AgSbAsI in Pmc2<sub>1</sub>; PET-OMAD-S (machine-learned potential) (remark: doubtful: it relaxed to a cell whose proportions differ from the given one's by over 8%); average volume per atom 26.8 Å^3/atom
alpha-GeTe in R3m; PBEsol; average volume per atom 26.2 Å^3/atom; vs observed: GeTe (Fm-3m): volume = 27.16 Å³/atom (diffraction)